Ag2MgGeTe4 (I-4); HSE06+D3; calculated E_g 1.2 eV
Zr4BN3 (Pm-3m); r²SCAN; calculated E_g 0.0 eV
Cs2Cd2Te3 (P4_12_12); HSE06; calculated E_g 1.5 eV
Bi2S5 (Ama2); HSE06; calculated E_g 1.0 eV
MgGa3GeN5 (C222_1); HSE06; calculated E_g 3.3 eV
LiGe3As3 (C2/m); HSE06; calculated E_g 1.6 eV
InO (I4/mmm); DD-r2SCANH with spin-orbit coupling; calculated E_g 2.3 eV
CaB2O4 (P2_1/c); HSE06; calculated E_g 8.5 eV
MgSi4C4 (R-3m); an optimally tuned hybrid; calculated E_g 2.5 eV
Ga2AlN3 (Cmc2_1); HSE06; calculated E_g 4.0 eV [lab value: Ga2AlN3 (alloy, P63mc): band gap = 4.09 eV (film, photoluminescence peak)]
CsTi4Ge2Si2Te4 (C222); r²SCAN; calculated E_g 0.0 eV
Mg14CdZnO16 (P4/mmm); HSE06; calculated E_g 4.6 eV
V2Mo3O14 (C2); HSE06; calculated E_g 3.8 eV
HgSn2Se3 (C2/c); HSE06; calculated E_g 0.8 eV
Na2SbAsSe4 (P1); evGW0; calculated E_g 2.0 eV
Be2AlCN (R3m); HSE06; calculated E_g 2.2 eV
La4O5Te (I-4m2); HSE06; calculated E_g 2.1 eV
K3V5O14 (P31m); r2SCAN+rVV10; calculated E_g 2.5 eV
SiTe2O8 (P2); HSE06; calculated E_g 3.2 eV
2H-WSe2 (P63/mmc); HSE06; calculated E_g 1.6 eV [lab value: band gap = 1.2 eV (n-type)]
LiO2 (Cccm); HSE06; calculated E_g 2.5 eV
Li2HfP2 (P-3m1); HSE06; calculated E_g 0.1 eV
α-LiAlO2 (R-3m); GW (G₀W₀@r2SCAN); calculated E_g 10.1 eV
NO2F (P-1); r2SCAN+rVV10; calculated E_g 4.9 eV
VWO4 (Pc); r2SCAN+U+rVV10; calculated E_g 0.6 eV
BiO2 (C2/c); HSE06; calculated E_g 2.3 eV [lab value: band gap = 2.0 eV (powder)]
Pb3Ge10Te10S3 (R3); HSE06; calculated E_g 1.0 eV
LaSbSiO6 (P21/m); HSE06; calculated E_g 4.5 eV
Sr3Au2Al2O5 (I2_13); G0W0 with spin-orbit coupling; calculated E_g 2.9 eV
chalcopyrite CdSnAs2; HSE06; calculated E_g 0.2 eV [lab value: band gap = 0.26 eV (chalcopyrite)]
Zn2GeSe4 (I-42m); an optimally tuned hybrid with spin-orbit coupling; calculated E_g 2.8 eV
CsAg2TaTe4 (Ama2); HSE06; calculated E_g 2.0 eV